We ran BEEF-vdW on CrZn2S4 (P1) (remark: not the ground state) and found that its maximum spin magnetic moment on a single atom is 1.092 μB.

When WMn3O6 (R-3) is calculated with Hartree-Fock (remark: not the ground state), the maximum spin magnetic moment on a single atom is 4.729 μB. Measurements on WMn3O6 (Ni3TeO6-type, R3) find an ordered moment of 4.2 μB (for Mn, 5 K, neutron powder diffraction).

When chromium diboride (Cmmm) (spin-parallel state) is calculated with GGA-PBEsol, the maximum spin magnetic moment on a single atom is 0.728 μB, the electronic density of states near the Fermi level (within about 0.4 eV) is 0.743 states/eV per atom and the spin polarisation of the electronic states near the Fermi level is 44.52 %. Experimentally, CrB2 (hexagonal C32 (AlB2-type), P6/mmm) has an ordered moment of 0.5 μB (single crystal, for Cr, neutron scattering).

We ran GGA-PBEsol on In2CoSc3 (P4/mmm) (pressure: 15 GPa) (remark: doubtful) and found that its maximum spin magnetic moment on a single atom is 0.475 μB.

When NiCa2O4 (I4/mmm) (opposite spins on successive (101) layers) is calculated with HSE06 (remark: doubtful: the run may have ended in a false, metastable or unconverged electronic or spin state), the maximum spin magnetic moment on a single atom is 0.022 μB.

We ran HSE06 on Sn2CrO6 (P4_2/mnm) and found that its maximum spin magnetic moment on a single atom is 2.060 μB.

We ran HSE06 on OsCsBr6 (R-3m) and found that its maximum spin magnetic moment on a single atom is 2.201 μB.

When Au4V (C2/m) ([010], [100] shear strain component = +2.4%) is calculated with r²SCAN (remark: doubtful: the result may have an error that comes from the set-up or the analysis), the maximum spin magnetic moment on a single atom is 2.432 μB. Experiment gives unstrained Au4V (I4/m) an ordered moment of 1 μB (for V, pulsed-field magnetization).